How well do first-principles methods describe C4H6DyFO6 (C2/m)?

Volume: calculated: r2SCAN+rVV10 9.35 Å³/atom | measured: 9.98 Å³/atom (293 K, diffraction)